When Janus SnSSe (space group P3m1) (at 0.5 GPa) is calculated with PBE+D3(BJ) (remark: doubtful), the mean clamped-ion dielectric constant is 10.61.
We ran PBEsol0 on tetragonal F2 Sn1 (space group P4₁2₁2) and found that its calculated band gap is 4.91 eV.
We ran PBEsol on tetragonal As4 Ba2 Fe2 O1 Ti2 (space group I4/mmm) (strained +2.25% in shear between [001] and [110]) and found that its mean NN distance is 2.462 Å, its shortest Fe–X distance (X in the first shell) is 2.297 Å and its longest center-to-vertex distance in the Fe coordination polyhedron is 2.303 Å.
When trigonal As4 Si3 (space group P31c) (biaxially strained by -3.6% in the (0001) plane) is calculated with PBE+D3, the calculated band gap is 0.20 eV.
We ran r2SCAN on hexagonal S1 Se1 W1 (space group P6̄m2) and found that its calculated direct band gap is 1.643 eV. When S1 Se1 W1 (alloy, P63/mmc) is measured, the optical gap is 1.77 eV (1 layer, micro-photoluminescence peak).
When YCr5Fe7 (space group Imm2) (-1% biaxial strain in the (001) plane) is calculated with PET-OMat-S (machine-learned potential), the total energy per atom referenced to zero strain is 2.116 meV per atom and the mean in-plane normal stress in the tension-positive convention is -2.751 GPa.
When tetragonal Hg1 Mn2 Pb1 (space group P4/mmm) is calculated with PBE (remark: not the ground state), the volume is 20.2 A^3/atom.
When triclinic ordered Se₁.₅S₅.₅As (space group P1̄) (uniaxial strain ε = -0.8% along [001]) is calculated with PBE+D3(BJ), the volume is 22.3 A^3/atom.
We ran r2SCAN on hexagonal Li1 S2 Ta1 (space group P6₃/mmc) and found that its volume is 18.7 A^3/atom.
We ran PBEsol on rhombohedral Mo1 N5 Nb2 Zr2 (space group R3m) and found that its E_f is -1.33 eV atom⁻¹.
When tetragonal Fe3 Ni2 (space group P4/mmm) (biaxially strained by -1% in the (001) plane) is calculated with PET-OMat-S (machine-learned potential), the volume is 11.2 A^3/atom.
When face-centered cubic Ni (spin polarisation off) is calculated with PBEsol, the energy with respect to the ferromagnetically initialized state is 59.29 meV per Ni atom.